DFT results

Formula	Symmetry	System	measured	Theory	Remark	Result
SbInSeTe<sub>2</sub>	-	neutral tellurium vacancy (next to 3 Sb) in a sheet, 35-atom cell, from the pure elements	-	DFT (LDA)	doubtful: it includes the strain energy of another functional's geometry	formation energy 1.34 eV
B3SbAs2	Imm2	(010) surface, 15.7 Å film	-	SCAN	doubtful: it includes the strain energy of another functional's geometry	surface energy 1.66 J/m2
PbK$_2$PCl	Cmmm	(100)-oriented surface, 9.8 Å film	-	DFT-r2SCAN	-	surface energy 0.12 J/m2
TiRuO<sub>4</sub>	No. 65	(010) surface, 9.9 Å film	-	DFT-r2SCAN	-	density of states within about 0.2 eV of the Fermi level 0.285 states/eV per atom; spin polarisation near the Fermi level -87.89 %; largest spin moment on one atom 1.172 μB
InAl<sub>2</sub>P<sub>3</sub>	No. 44	-	-	PET-MAD-S 1.6 (machine-learned potential)	-	formation energy -0.61 eV/atom
Y<sub>3</sub>LuO<sub>6</sub>	No. 8	-	-	MACE-MPA-0 (machine-learned potential)	-	bulk modulus 148 GPa
Ta<sub>5</sub>NbN<sub>6</sub>	No. 25	-	-	DFT-r2SCAN	-	density of states within about 0.4 eV of the Fermi level 0.049 states/eV per atom
WSeTe	-	neutral tellurium vacancy in a sheet, 36-atom cell	-	DFT-PBEsol	doubtful	ionization potential 5.34 eV
Bi2PV3C6	-	sheet	-	optB88-vdW	doubtful: it includes the strain energy of another functional's geometry	formation energy 0.70 eV/atom
tantalum disulfide	No. 166	nanosheet, 3 layers	-	LDA+SOC	-	theoretical band gap 0.00 eV
antifluorite sodium telluride	-	(111) surface, 12.3 Å film	-	DFT-r2SCAN	doubtful: it includes the strain energy of another functional's geometry	surface energy 0.21 J/m2
bromellite (beryllium oxide)	-	neutral oxygen vacancy, 36-atom cell	-	DFT-PBEsol	-	mean outward shift of the defect site's first shell of neighbours -0.047 Å; largest shift of a host atom 0.052 Å
germanium carbide	-	nanosheet	-	PET-OMat-S (machine-learned potential)	-	mean in-plane Young's modulus of the sheet 143.3 N/m
Mn<sub>2</sub>Fe<sub>3</sub>	No. 12	(100) surface, 3.5 Å film	-	DFT (LDA)	doubtful	work function 4.97 eV
MoReS<sub>2</sub>Se<sub>2</sub>	No. 8	nanosheet, 1 layer	-	LDA+SOC	doubtful	work function 4.39 eV
RuNi	C2/m	(100) surface, 8.3 Å film	-	DFT (LDA)	-	mean distance to the nearest neighbour 2.504 Å; distance between the film's outermost nuclei 6.250 Å; shortest distance between two atoms 2.497 Å
gamma-TaNO	-	-	a = 12.931, b = 3.874, c = 6.698 Å (powder X-ray diffraction, on the paper's own axes)	DFT-PBE	-	lattice constant a 13.16 Å; lattice constant b 3.890 Å; lattice constant c 6.755 Å; density 8.506 g/cm³; mean distance to the nearest neighbour 1.958 Å; β of the conventional cell 107.6 °
Sn<sub>6</sub>MgZnO<sub>8</sub>	No. 1	-	-	MACE-MPA-0 (machine-learned potential)	-	formation energy -1.51 eV/atom
ScCd<sub>3</sub>	No. 194	-	-	r2SCAN+rVV10	doubtful: it includes the strain energy of another functional's geometry	formation energy -0.26 eV/atom
InAl2PAs2	I-4m2	(100) surface, 10.1 Å film	-	DFT (LDA)	-	ionization potential 5.32 eV
3C-gallium phosphide	-	(110) surface, 7.7 Å film	bulk GaP (F-43m): smallest direct gap 2.74 eV (approximate)	HSE06@PBE	-	theoretical smallest direct gap 2.517 eV
phosphorus triiodide	No. 148	-	-	PET-OMAD-S+D3(BJ) (machine-learned potential)	-	bulk modulus 22 GPa
GeCSi<sub>6</sub>	No. 146	gallium replacing germanium, 1 in 4	-	DFT-PBE	-	density of states within about 0.4 eV of the Fermi level 0.133 states/eV per atom
Al<sub>4</sub>TeSe<sub>2</sub>S	No. 156	neutral sulfur vacancy, 32-atom cell, from the pure elements	-	r2SCAN+D3(BJ)	doubtful: it includes the strain energy of another functional's geometry	formation energy 4.50 eV
GeSnPCl	No. 160	(11-20) surface, 3.9 Å film	-	DFT-PBE	-	electron affinity 3.72 eV
RbYOS	No. 25	tellurium replacing sulfur, 1 in 8	-	HSE06@PBE	-	theoretical widest gap near the Fermi level 1.975 eV; theoretical gap between filled and empty levels 1.975 eV
silicon disulfide	No. 137	nanosheet, 2 layers	-	PBE+D3(BJ)	-	electron affinity 3.91 eV
NiAuCu<sub>2</sub>In<sub>2</sub>	No. 156	(11-20) surface, 8.8 Å film	-	DFT-PBEsol	-	density of states within about 0.2 eV of the Fermi level 0.411 states/eV per atom
Th<sub>2</sub>Al<sub>5</sub>Pt	No. 38	-	-	DFT-PBEsol	-	transverse speed of sound in a polycrystal 2.042 km/s; elastic Debye temperature 250.2 K
Cd4Se2STe	Pmm2	-	-	Stillinger-Weber (force field)	-	shear modulus (Hill average) 29.27 GPa; Young's modulus (Hill average) 73.89 GPa; highest zone-centre vibration of the computed cell 349.3 cm⁻¹; energy of mixing from Cd4S3Te and Cd4Se3Te in the Pmm2 structure 0.819 meV/atom; Poisson's ratio (Hill average) 0.262; longitudinal speed of sound in a polycrystal 4.022 km/s
Mo<sub>2</sub>SeTe<sub>3</sub>	No. 11	neutral tellurium vacancy (site 3 of 3), 24-atom cell, from the pure elements	-	vdW-DF2	doubtful: it includes the strain energy of another functional's geometry	formation energy 0.91 eV
NaCl-type magnesium telluride	-	(001) surface, 9.0 Å film	-	DFT (LDA)	-	electron affinity 4.84 eV